compound	space group	system	method	remark	result	expt.
1T-titanium(IV) selenide	P$\bar{3}$m1, No. 164	neutral missing Ti atom ($\mathrm{v_{Ti}}$), Ti-rich	r2SCAN+rVV10	-	unrelaxed formation energy 6.57 eV; change of net moment 0.0 μB	-
caesium hexachlorogermanate	Fm$\bar{3}$m, No. 225	(1 1 1) surface plane, outermost layer Cs, subsurface 3 Cl	r2SCAN+rVV10	-	tensile surface stress averaged over directions 0.1 N/m	-
MgCu$_2$SiSe$_2$S$_2$	Fmm2, No. 42	electron self-trapping	DFT-r2SCAN	no self-trapped carrier was found	trapping energy 0.00 eV	-
HgCd2Se2S	Cmc21	N on S's site, in the growth that favours it most	r2SCAN+rVV10 with HSE06 band edges	-	formation energy with Fermi level in mid gap 3.78 eV	-
wurtzite GaN	P63mc	Li on Ga's site next to Mn on Ga's site	DFT-r2SCAN	-	binding energy (positive if they attract) (Li_Ga(0) + Mn_Ga(+1) → Li_Ga–Mn_Ga(+1)) 1.47 eV; binding energy (positive if they attract) (Li_Ga(-1) + Mn_Ga(+1) → Li_Ga–Mn_Ga(0)) 1.75 eV; binding energy (positive if they attract) (Li_Ga(-1) + Mn_Ga(0) → Li_Ga–Mn_Ga(-1)) 1.36 eV; binding energy (positive if they attract) (Li_Ga(-2) + Mn_Ga(0) → Li_Ga–Mn_Ga(-2)) 0.35 eV; binding energy (positive if they attract) (Li_Ga(-2) + Mn_Ga(-1) → Li_Ga–Mn_Ga(-3)) -0.92 eV	-
monoclinic gallium sesquioxide	-	N–vacancy defect pair ($\mathrm{N_{O}}$–$\mathrm{v_{Ga}}$)	DFT-HSE06	N_O–v_Ga(-4) may not be converged; N_O–v_Ga can rearrange into a lower defect	transition level above valence band (-3/-4) 3.56 eV; transition level below conduction band (-3/-4) 0.63 eV	-
beta-strontium carbodiimide	-	(11$\bar{2}$0) surface plane, outermost layer SrCN$_2$, subsurface SrCN$_2$	DFT-r2SCAN	-	filled surface states above valence top 0.39 eV; empty surface states below conduction bottom 0.21 eV; tensile surface stress averaged over directions -0.4 N/m	-
rhombohedral ScLiCs₂Cl₆	No. 166	magnesium replacing lithium (Mg_Li)	r2SCAN+rVV10 with HSE06 band edges	further charges may be stable	zero phonon line (hole capture at charge 0) 4.17 eV; relaxation energy (hole capture at charge 0) 0.82 eV; mean phonon energy (hole capture at charge 0) 34 meV; lower bound on the Huang Rhys factor (hole capture at charge 0) 24.6; classical barrier to nonradiative capture (hole capture at charge 0) 3.40 eV; emission peak if radiative (hole capture at charge 0) 3.35 eV	-
beta-trisilicon tetranitride	-	C–O defect pair ($\mathrm{C_{N}}$–$\mathrm{O_{N}}$)	DFT-HSE06	-	binding energy (positive if they attract) (C_N(+1) + O_N(+1) → C_N–O_N(+2)) -0.51 eV; binding energy (positive if they attract) (C_N(0) + O_N(+1) → C_N–O_N(+1)) -0.04 eV; binding energy (positive if they attract) (C_N(-1) + O_N(+1) → C_N–O_N(0)) 0.81 eV	-
HgMg$_3$Te$_4$	P$\bar{4}$3m, No. 215	antisite Hg on the Mg sublattice ($\mathrm{Hg_{Mg}}$)	DD-RSH-CAM	further charges may be stable	transition level above valence band (+2/0) 0.26 eV; transition level below conduction band (+2/0) 2.26 eV	-
Hf2N2Se	P63/mmc	interstitial Se, in the growth that favours it most	r2SCAN with HSE06 band edges	further charges may be stable	formation energy with Fermi level in mid gap 6.32 eV	-
MgCaSrSbP	Cmc2$_1$, No. 36	(0 1 0) surface plane, outermost layer Sr, subsurface P	r2SCAN+rVV10	-	surface energy 0.98 J/m²	-
As$_2$SeS$_2$	P2$_1$/c, No. 14	missing Se atom ($\mathrm{v_{Se}}$)	r2SCAN+rVV10 with HSE06 band edges	further charges may be stable	unpaired electrons (charge +2) 0.00; unpaired electrons (charge 0) 0.00; unpaired electrons (charge -1) 1	-
Be$_2$GeSiP$_4$	I$\bar{4}$, No. 82	O atom occupying a P lattice site ($\mathrm{O_{P}}$)	r2SCAN with HSE06 band edges	-	zero phonon line (electron capture at charge +1) 1.00 eV; relaxation energy (electron capture at charge +1) 0.34 eV; mean phonon energy (electron capture at charge +1) 35 meV; lower bound on the Huang Rhys factor (electron capture at charge +1) 10.0; classical barrier to nonradiative capture (electron capture at charge +1) 0.32 eV; emission peak if radiative (electron capture at charge +1) 0.66 eV	-
α-CoC$_2$O$_4$·2H$_2$O	-	(0 0 1) surface plane, outermost layer 2 O, subsurface CH$_2$, pattern: 1 of 2 that end so	r2SCAN+U+rVV10	-	surface energy 0.32 J/m²	-
Pd$_3$Nb$_2$Se$_8$	Pbam, No. 55	As atom occupying a Se lattice site ($\mathrm{As_{Se}}$), site 4g at 0.03 0.84 0, in the growth that favours it most	r2SCAN with HSE06 band edges	-	formation energy with Fermi level at valence band top (charge +1) 1.52 eV; formation energy with Fermi level at valence band top (charge 0) 1.20 eV; formation energy with Fermi level at valence band top (charge -1) 1.63 eV	-
MgZnPtO4	Imma	(001) surface, ending in Zn over 2 O, from the bulk band edges	DFT-r2SCAN	-	ionization potential 4.77 eV	-
calcium carbodiimide	R$\bar{3}$m, No. 166	(01$\bar{1}$2) surface plane, outermost layer N, subsurface CaC	DFT-r2SCAN	-	tensile surface stress averaged over directions -0.3 N/m	-
Y3ScIn12	P4/mmm	(114) surface, ending in Y3ScIn12 over Y3ScIn12	DFT-r2SCAN	-	outer atoms move out from slab middle (Sc) -0.23 Å	-
NiBa$_2$P	Imm2, No. 44	-	r2SCAN+rVV10	-	site moments (Ni) 0.09 μB	-
SnZnCu$_2$Se$_3$S	P1, No. 1	Al atom occupying a Zn lattice site ($\mathrm{Al_{Zn}}$)	r2SCAN with HSE06 band edges	-	transition level above valence band (+1/0) 0.90 eV; transition level below conduction band (+1/0) 0.01 eV	-
ScSbSe$_3$	P2$_1$/m, No. 11	antisite Sb on the Se sublattice ($\mathrm{Sb_{Se}}$), site 2e at 0.4 0.25 0.16	DFT-HSE06	-	transition level above valence band (0/-1) 0.03 eV; transition level below conduction band (0/-1) 1.10 eV	-
BiVO4	Pbcn	-	DFT-r2SCAN	-	volume 13.3 Å³ per atom	volume = 13.46 Å³/atom (diffraction)
Mg2CdSeS2	Cmc21	Mg vacancy	r2SCAN+rVV10 with HSE06 band edges	further charges may be stable	zero phonon line (electron capture at charge -1) 1.48 eV; relaxation energy (electron capture at charge -1) 0.55 eV; mean phonon energy (electron capture at charge -1) 24 meV; lower bound on the Huang Rhys factor (electron capture at charge -1) 23.5; classical barrier to nonradiative capture (electron capture at charge -1) 0.39 eV; emission peak if radiative (electron capture at charge -1) 0.93 eV	-